Simulation summary

formula, symmetry, system, observed, theory, remark, result
β-WB, -, "ε = +1% along [001], all other strain components zero", -, r2SCAN+SOC, -, "density of states within about 0.2 eV of the Fermi level 0.381 states/eV per atom; mean Fermi velocity 6.632 10⁵ m/s; energy relative to the unstrained cell 1.757 meV/atom; uniaxial stress, positive in tension 5.519 GPa"
Sr4PbSe5, I4/m, -, -, optB88-vdW, doubtful: it includes the strain energy of another functional's geometry, energy of formation -2.03 eV/atom
Sc5Co4Pt, P4/mmm, -, -, DFT-PBEsol, -, net moment 0.12 μB/atom
Fe2Co2Ni3Pt, Fmmm, -, -, MVS, -, density of states within about 0.4 eV of the Fermi level 0.691 states/eV per atom; spin polarisation near the Fermi level -63.76 %; largest spin moment on one atom 3.064 μB
Ca3Li2Zn2P4, P-3m1, -, -, DFT-HSE06, -, volume 19.2 Å³/atom
SrPtAl3, I4mm, -, -, DFT-PBEsol, -, bulk modulus 81 GPa
AgAlS2, P3m1, +0.5% biaxial strain parallel to (10-10), "unstrained AgAlS2 (chalcopyrite, I-42d): band gap = 3.13 eV", DFT-PBEsol, -, calculated smallest direct gap 1.822 eV
Be2Hg2STe3, Pmm2, -3% biaxial strain in the (001) plane, -, evGW0@r2SCAN, -, calculated smallest direct gap 0.977 eV
SrCaSb4, P-1, -0.5% biaxial strain parallel to (001), -, DFT-r2SCAN, -, lowest optical phonon at the zone centre (negative if imaginary) 45.33 cm⁻¹
YSc3Ga2N6, P2/m, -, -, SevenNet-0+D3(BJ) (machine-learned potential), -, bulk modulus 220 GPa
NaLiCd3O4, Cm, -, -, DFT-PBEsol, -, elastic Debye temperature 249.5 K
Na3InI3Cl3, P1, -, -, DFT-r2SCAN, -, static permittivity 9.3
RbKSb2S4, C2, -, -, DFT-r2SCAN, without LO-TO splitting, top optical phonon 338 cm-1
Rb2SeF6, Fm-3m, -, -, DFT-PBEsol, -, energy of formation -2.28 eV/atom
hexagonal Ga2S3, P61, -, Ga2S3 (Cc): band gap = 3.2 eV, GW (G₀W₀@PBEsol), -, calculated smallest direct gap 3.052 eV
YSc3InN5, Imm2, -, -, PET-OMAD-S (machine-learned potential), -, volume 12.1 Å³/atom
Cd3Hg2S4Te, R3m, -, -, TM, doubtful: it includes the strain energy of another functional's geometry, energy of formation -0.36 eV/atom
Sc2GaS, C2/m, -, -, DFT (LDA), -, calculated band gap 0.00 eV
InGa4AlAs6, P3m1, -, -, DFT-r2SCAN, -, energy of formation -0.45 eV/atom
AlPS4, I222, -, -, r2SCAN+D3(BJ), without LO-TO splitting, top optical phonon 592 cm-1
rock-salt BaTe, -, -0.75% biaxial strain parallel to (001), -, DFT-PBEsol, without LO-TO splitting, top optical phonon 101 cm-1
CaWF6, Fm-3m, -, -, DFT-PBEsol, without LO-TO splitting, top optical phonon 652 cm-1
Cs2K2H3Br, Pmmm, -, -, DFT-r2SCAN, -, density 2.632 g/cm³; mean distance to the nearest neighbour 3.096 Å; lattice constant a 4.540 Å; lattice constant b 6.356 Å; lattice constant c 9.335 Å; mean distance from Cs to its 6 nearest neighbours 3.236 Å
Na3WO3F3, R3, -1.2% [0001] uniaxial strain, -, DFT-r2SCAN, -, calculated band gap 5.04 eV
AgZnAsS4, I-4, -, -, MACE-MPA-0 (machine-learned potential), -, volume 22.5 Å³/atom
RbKLiP, P6_3mc, -, -, DFT-HSE06, -, calculated smallest direct gap 0.751 eV; hole mass (harmonic mean over directions) 0.941 m_e; shear modulus (Hill average) 5.82 GPa; Young's modulus (Hill average) 14.42 GPa; elastic constant C11 32.21 GPa; elastic constant C12 15.99 GPa
Ru2Co2Ni, P2/m, "-3% biaxial strain in the (001) plane, other dimensions held", -, PBEsol+SOC, -, "density of states within about 0.2 eV of the Fermi level 1.247 states/eV per atom; largest spin moment on one atom 1.678 μB; largest orbital moment on one atom, in size 0.073 μB"
RuGa2, Fddd, +0.75% biaxial strain parallel to (001), -, DFT-PBEsol, -, "energy relative to the unstrained cell 1.163 meV/atom; mean in-plane stress, positive in tension 2.235 GPa"
TlSbF4, C2, -, -, DFT-PBEsol, -, elastic Debye temperature 120.4 K
BaSrCdAs2, Cmc2_1, -3% biaxial strain parallel to (001), -, DFT-PBEsol, -, lowest optical phonon at the zone centre (negative if imaginary) 61.57 cm⁻¹
LiCa4Ga3N6, Im-3m, -, -, DFT-PBEsol, -, lowest optical phonon at the zone centre (negative if imaginary) -140.4 cm⁻¹
vacancy-ordered double perovskite Rb2SnCl6, Fm-3m, -2% [001] uniaxial strain, "unstrained Rb2SnCl6 (Fm-3m): optical gap = 4.42 eV (powder, diffuse reflectance)", DFT-PBEsol, -, calculated band gap 2.40 eV